First-principles data

Within bond-order (force field), ZnTe (zinc telluride) in P6_422 (remark: doubtful: it relaxed to a cell whose proportions differ from the given one's by over 8%) is found to have a volume per atom of 24.6 Å³ per atom. Measurements on ZnTe (F-43m) find a volume of 28.22 Å³/atom (diffraction). Within DFT-r2SCAN, ordered Ga0.625Al0.375Sb in Amm2 is found to have a volume per atom of 29.1 Å³ per atom. Within PET-OMat-S (machine-learned potential), CoNi3Ga4Ge4 in I-42m (-2.4% uniaxial strain along [110]) is found to have a volume per atom of 14.7 Å³ per atom. NaIn2SbTe2 in I-4m2 was studied in rev-vdW-DF2, where its volume per atom equals 38.4 Å³ per atom. Within PBEsol+D3(BJ), CsAgS in P6_3/mmc is found to have a volume per atom of 27.1 Å³ per atom. Within BEEF-vdW, K3Tl2InI6 in Cm is found to have a volume per atom of 47.9 Å³ per atom. Within rVV10, ZrTi2S5Se in P3m1 is found to have a volume per atom of 21.3 Å³ per atom. K3BiSe4 in Cmmm was studied in DFT-HSE06, where its volume per atom equals 31.6 Å³ per atom. TiRh2Ga in P4/mmm was studied in DFT-PBEsol, where its volume per atom equals 13.9 Å³ per atom. KBaTa2O6 in Fm-3m was studied in PET-OMat-S (machine-learned potential), where its volume per atom equals 13.6 Å³ per atom. Within DFT-PBEsol, Ta3As5 in Cmcm is found to have a volume per atom of 18.5 Å³ per atom. LiAlSiSe4 in I-4 was studied in HSE12, where its volume per atom equals 24.1 Å³ per atom. CaHfTiPt2 in I-4m2 was studied in DFT-r2SCAN, where its volume per atom equals 21.4 Å³ per atom. Within PET-OMat-S (machine-learned potential), LaPtNiGa in R3m is found to have a volume per atom of 20.0 Å³ per atom. HfZrSn in P4/nmm was studied in DFT-PBEsol, where its volume per atom equals 22.0 Å³ per atom. ordered Rb2Se0.5Te0.5 in R-3m (-1.2% (11-20) biaxial strain) was studied in vdW-DF3-opt1, where its volume per atom equals 44.8 Å³ per atom.